First-principles data

When hexagonal Be (P6_3/mmc) (-1.5% biaxial strain in the (10-10) plane) is calculated with GGA-PBE, the volume is 8 Å³/atom. When unstrained Be (P63/mmc) is measured, the volume is 8.11 Å³/atom (diffraction).
We ran r²SCAN on hcp Mg (P63/mmc) and found that its resistivity times mean free path, ρλ (in the basal plane) is 10.79 10⁻¹⁶ Ω m², its resistivity times mean free path, ρλ (along c) is 9.973 10⁻¹⁶ Ω m², its Poisson's ratio (Hill average) is 0.258, its longitudinal speed of sound in a polycrystal is 6.271 km/s, its transverse speed of sound in a polycrystal is 3.583 km/s and its elastic Debye temperature is 419.4 K. In experiments on Mg (P63/mmc), the Poisson's ratio is 0.28 (hcp, 298 K), the longitudinal speed of sound is 5823 m/s (293 K), the transverse speed of sound is 3.05 km/s (polycrystal, 295 K) and the Debye temperature is 318 K (moderate-temperature value).